Calculated properties

crystal & space group & theory & result & observed \\
\hline
Hg4O7Te & F-43m, #216 & SevenNet-l3i5 (machine-learned potential) & elastic modulus C11 79.02 GPa; elastic modulus C12 69.56 GPa; elastic modulus C44 -6.35 GPa & - \\
B2 NiAl & Pm-3m & EAM (force field) & elastic modulus C11 114.1 GPa; elastic modulus C12 95.90 GPa; elastic modulus C13 95.31 GPa; elastic modulus C33 75.04 GPa; elastic modulus C44 64.42 GPa & C11 = 211.5 GPa (single crystal), C12 = 143.2 GPa (single crystal), C44 = 113 GPa (β2 (CsCl type), single crystal, 298 K) \\
TiTlAlAs2 & P-4m2 & PET-OMat-S (machine-learned potential) & elastic modulus C11 46.84 GPa; elastic modulus C12 32.44 GPa; elastic modulus C13 16.03 GPa; elastic modulus C33 37.79 GPa; elastic modulus C44 -6.21 GPa & - \\
CGeOSn & P3m1, #156 & SevenNet-0 (machine-learned potential) & elastic modulus C11 -37.89 GPa; elastic modulus C12 317.9 GPa; elastic modulus C13 79.86 GPa; elastic modulus C33 144.5 GPa; elastic modulus C44 -270.7 GPa & - \\